DFT results

According to PBEsol, niccolite (NiAs) ((10-10) in-plane biaxial strain of +1%) has a volume of 14 Å³/atom. In experiments on unstrained NiAs (P63/mmc), the volume is 14.07 Å³/atom (diffraction).

According to PBEsol, Al2PSb in R3m has a calculated band gap of 0.4 eV.

According to PET-OMat-S (machine-learned potential), TiWRuAg in P4mm, #99 has a lowest optical phonon at the zone centre (negative if imaginary) of 104.5 cm⁻¹.

According to LDA, a nanosheet of CdSnCl6 has an ionization potential of 8.1 eV.

At the r2SCAN level, ZnP4 in P21/c, #14 shows a density of 3.420 g/cm³, a mean distance to the nearest neighbour of 2.235 Å, a lattice constant a of 5.026 Å, a lattice constant b of 5.023 Å, a lattice constant c of 7.407 Å and a β of the conventional cell of 100.6 °.

At the PBEsol level, GeSi3O8 in C2/m (+2% biaxial strain in the (100) plane) shows an electron effective mass of 0.41 m_e.

According to CHGNet 0.3.0 (machine-learned potential), Co6HfZr2Si6 in C2/m, #12 has a volume of 13 Å³/atom.

According to PBEsol, SnGeSi2O8 in Cmm2, #35 has an electron effective mass of 0.31 m_e.

According to PET-OMat-S (machine-learned potential), ordered ZnS0.5Se0.5 in R3m, #160 has an energy relative to the Pmn21 structure of 0.36 meV/atom.

At the r2SCAN+rVV10 level, orthorhombic ZnSb in Pbca (+2% uniaxial strain along [100]) shows a calculated band gap of 0.4 eV. Experiment gives unstrained ZnSb (Pbca) a band gap of 0.56 eV.

According to PBE+D3(BJ), TaMoS3Se in P3m1 has a volume of 19 Å³/atom.

At the PET-OMat-S (machine-learned potential) level, ordered GdGe0.5Si0.5 in Amm2, #38 (remark: without LO-TO splitting) shows a highest zone-center phonon of 245 cm-1.